DFT results

When La<sub>2</sub>VNiO<sub>6</sub> (R-3) is calculated with DFT (PBEsol) (remark: not the ground state), the volume per atom is 11.5 Å³ per atom.
When Sc<sub>4</sub>TiO<sub>4</sub> (I4/m) is calculated with MACE-MPA-0 (machine-learned potential), the heat of formation is -2.66 eV/atom.
When Cu8Se3O (F-43m) is calculated with DFT (PBEsol), the heat of formation is 0.15 eV/atom.
When KRb2TlCl6 (R-3, No. 148) is calculated with evGW@r2SCAN, the calculated min. direct gap is 6.055 eV.
We ran evGW@r2SCAN on InGaN2 (P3m1) (-2% uniaxial strain along [0001]) and found that its calculated energy band gap is 1.55 eV. Experiment gives In0.5Ga0.5N (alloy, wurtzite, P63mc) a band gap of 1.75 eV (film, 295 K, optical absorption).
We ran SevenNet-0 (machine-learned potential) on ScKF4 (P4/mmm) and found that its heat of formation is -3.49 eV/atom.
We ran r2SCAN meta-GGA on D022 niobium trialuminide (I4/mmm) ((110) biaxial strain, ε = -1.6%) and found that its density of states within about 0.2 eV of the Fermi energy is 0.142 states/eV per atom, its energy difference ΔE with respect to the unstrained lattice is 9.191 meV/atom and its half-trace of the in-plane stress tensor (compression negative) is -6.056 GPa.
When HfZr3O (Pm-3m) is calculated with DFT (PBEsol), the bulk resistivity at room temperature is 20.2 uOhm cm.
When Au<sub>2</sub>CuAl (Cmmm) is calculated with DFT (PBEsol) (remark: doubtful: it relaxed to a cell whose proportions differ from the given one's by over 8%), the bulk elastic modulus is 158 GPa.
When CaPbF<sub>6</sub> (calcium hexafluoroplumbate) (R-3) is calculated with SevenNet-0 (machine-learned potential) (remark: doubtful: it relaxed to a cell whose proportions differ from the given one's by over 8%), the volume per atom is 19.2 Å³ per atom.
When Be<sub>3</sub>Mg<sub>3</sub>S<sub>5</sub>Te (P3m1) is calculated with r2SCAN+SOC, the volume per atom is 19.9 Å³ per atom.
When BaZnOTe (P6<sub>3</sub>mc) is calculated with r2SCAN meta-GGA, the static k value is 11.4.
When BaSrCdF6 (Imm2) is calculated with HSE06 hybrid DFT, the calculated energy band gap is 6.82 eV.
When LaTeO<sub>3</sub>F (P-1) is calculated with r2SCAN meta-GGA, the volume per atom is 19.5 Å³ per atom.
When Cu<sub>5</sub>Ga (Cmmm) is calculated with DFT-LDA, the volume per atom is 11.6 Å³ per atom.
We ran DFT-LDA on MnAlF<sub>5</sub> (Immm) ((100) biaxial strain, ε = +2.4%) and found that its calculated energy band gap is 2.18 eV.
We ran DFT (PBEsol) on ordered Ta<sub>0.5</sub>Nb<sub>0.5</sub>Co<sub>3</sub> (Fm-3m) ((110) biaxial strain, ε = +3%) and found that its bulk resistivity at room temperature is 14.9 uOhm cm.
We ran HSE06 hybrid DFT on HfIrCu (Cmcm) (-1.6% biaxial strain in the (010) plane) and found that its lowest zone-centre optic mode frequency (negative when imaginary) is 83.28 cm-1.
We ran r2SCAN meta-GGA on CaMg<sub>3</sub>Se<sub>4</sub> (Cm) ([010] axis strained uniaxially by -3.6%) and found that its lowest zone-centre optic mode frequency (negative when imaginary) is 33.73 cm-1, its mean electronic dielectric constant ε<sub>∞</sub> is 4.155 and its direction-averaged n(0) is 2.038.
When AgHg2GaTe4 (I-42m) (on the lattice of AgCd2GaTe4) is calculated with HSE06 hybrid DFT, the calculated energy band gap is 0.56 eV.
We ran DFT (PBEsol) on PtPbPO<sub>6</sub> (P312) (at the lattice parameters of PtPbAsO<sub>6</sub>) (remark: without LO-TO splitting) and found that its ω<sub>max</sub>(Γ) is 696 cm-1.
When Sc<sub>2</sub>C (discandium carbide) (Fd-3m) is calculated with DFT (PBEsol), the density of states within about 0.4 eV of the Fermi energy is 0.799 states/eV per atom, the Voigt–Reuss–Hill shear modulus is 51.21 GPa, the isotropic Young's modulus in the Voigt–Reuss–Hill (VRH) scheme is 128.3 GPa, the elastic stiffness constant C<sub>11</sub> is 134.4 GPa, the elastic stiffness constant C<sub>12</sub> is 62.54 GPa and the elastic stiffness constant C<sub>44</sub> is 64.92 GPa.
We ran r2SCAN meta-GGA on Co<sub>4</sub>AlIn<sub>2</sub>Ge (Pmmm) and found that its density of states within about 0.4 eV of the Fermi energy is 0.506 states/eV per atom, its spin polarisation near the Fermi level is -11.58 % and its maximum atom-resolved spin moment is 0.909 Bohr magnetons.
When HfTeF<sub>2</sub> (R3m) is calculated with PBEsol+D3(BJ)+SOC, the average electron effective mass is 1.05 m0.
When PtSe2 (R-3m) (at 2 GPa) is calculated with r2SCAN+D3(BJ), the volume per atom is 21.5 Å³ per atom. As measured, PtSe2 (P-3m1) at ambient pressure has a volume of 20.18 Å³/atom (diffraction).
We ran r2SCAN+rVV10 on Sn<sub>2</sub>PtS<sub>3</sub>Te<sub>3</sub> (P3m1) and found that its lowest zone-centre optic mode frequency (negative when imaginary) is 16.07 cm-1.
We ran r2SCAN meta-GGA on LiHfNO (P-6m2) and found that its volume per atom is 11.8 Å³ per atom.
We ran HSE06 hybrid DFT on KMgAgTe<sub>2</sub> (I-4m2) and found that its calculated min. direct gap is 2.321 eV.
We ran HISS on Sn<sub>5</sub>Ge<sub>2</sub>Pb<sub>3</sub> (Imm2) and found that its calculated energy band gap is 0.00 eV.
When monoclinic hafnia is calculated with DD-PBE0, the calculated energy band gap is 5.98 eV. In the lab, it shows a band gap of 5.7 eV (monoclinic).
When half-Heusler titanium cobalt antimonide (+1.5% equibiaxial strain in (001), other strain components zero) is calculated with DFT (PBEsol), the average nearest-neighbor distance ⟨d<sub>NN</sub>⟩ is 2.544 Å, the minimum distance from Ti to its nearest neighbors is 2.544 Å and the longest Ti–X distance (X = first-shell neighbor) is 2.544 Å.
When Sr2AsBr (R-3m) (+1.2% biaxial strain in the (0001) plane) is calculated with DFT (PBEsol), the energy difference ΔE with respect to the unstrained lattice is 1.807 meV/atom and the half-trace of the in-plane stress tensor (compression negative) is 0.746 GPa.